{"compound": "SiO2", "space_group": "P6422", "system": "+3% biaxial strain in the (0001) plane", "lab value": "unstrained SiO2 (rutile (stishovite), P42/mnm): highest zone-centre phonon 967 cm⁻¹ (Raman scattering)", "method": "rigid-ion Morse (force field)", "remark": "without LO-TO splitting", "highest optical phonon frequency at Γ [1/cm]": 1040}